Simulation summary

Within PBE+D3(BJ), W2Sn2S3Se5 (P3m1) (at 4 GPa) is found to have a change in cell volume of -6.743 %.

Within HSE06@PBE, wurtzite GaAs (P63mc, no. 186) (biaxial ε∥ = +2%, (10-10) plane) is found to have a calculated direct band gap of 0.831 eV. When unstrained GaAs (F-43m) is measured, the band gap is 1.4 eV (300 K).

the indium gold oxide InAuO (Cmme, no. 67) (at a pressure of 9 GPa) was studied in MACE-MPA-0 (machine-learned potential), where its cell volume per atom equals 17.6 Å³ per atom.

NaCl-type CdTe was studied in SevenNet-l3i5 (machine-learned potential), where its cell volume per atom equals 28.8 Å³ per atom. As measured, CdTe (F-43m) has a volume of 34.01 Å³/atom (diffraction).

Within PBE, WN (F-43m) (remark: doubtful: it includes the strain energy of another functional's geometry) is found to have a formation energy from the elements of 0.19 eV atom⁻¹. Experimentally, WN (phase not stated) has a formation enthalpy of -24 kJ/mol.

Within MACE-MPA-0 (machine-learned potential), Pb6C5Ge (P3m1, no. 156) (remark: doubtful: it includes the strain energy of another functional's geometry) is found to have a formation energy from the elements of 1.27 eV atom⁻¹.

Within PBEsol, cerussite (PbCO3) is found to have a hole eff. mass (directional harmonic avg.) of 1.669 m_0.

the Mo-Sn compound MoSn2 (I4/mmm, no. 139) was studied in r²SCAN (remark: without LO-TO splitting), where its top zone-centre optical mode equals 219 cm^-1.

the Ta-Cu compound TaCu (P4/mmm, no. 123) was studied in PBE, where its stiffness matrix element C33 equals 235.8 GPa and its stiffness matrix element C44 equals 100.7 GPa.

Hg3SeTe2 (P-3m1, no. 164) (constrained to the Pb3SeTe2 lattice) was studied in PBEsol (remark: doubtful), where its density of states N(E) averaged over approximately EF ± 0.2 eV equals 0.673 states/eV per atom.

Within PBE, the Ru-Pt compound Ru3Pt (Pm-3m, no. 221) is found to have a density of states N(E) averaged over approximately EF ± 0.2 eV of 1.055 states/eV per atom, an average Fermi velocity of 5.825 10⁵ m/s, a polycrystalline shear modulus in the Voigt-Reuss-Hill approximation of 188.7 GPa, an isotropic Young's modulus in the Voigt–Reuss–Hill (VRH) scheme of 467.7 GPa, a stiffness matrix element C11 of 489.3 GPa and a stiffness matrix element C12 of 203.4 GPa.

diamond-cubic Ge (Fd-3m) was studied in GFN1-xTB (tight binding), where its cell volume per atom equals 24.4 Å³ per atom. Experiment gives it a volume of 22.63 Å³/atom (diffraction).

SnIn (C2/m) (on the lattice of AgIn) was studied in PBEsol (remark: without LO-TO splitting), where its top zone-centre optical mode equals 221 cm^-1.

MgHF (F-43m, no. 216) was studied in TPSS (remark: doubtful), where its electron effective mass m* equals 0.48 m_0.

the lanthanum cerium oxide La3CeO4 (Amm2, no. 38) (at a pressure of 15 GPa) was studied in PBE, where its DOS(EF) equals 0.220 states/eV per atom, its spin polarization around the Fermi energy equals 67.88 % and its maximum local spin moment equals 0.852 μ_B.

the titanium tantalum silicide TiTaSi4 (Amm2, no. 38) was studied in PBEsol, where its cell volume per atom equals 14.3 Å³ per atom.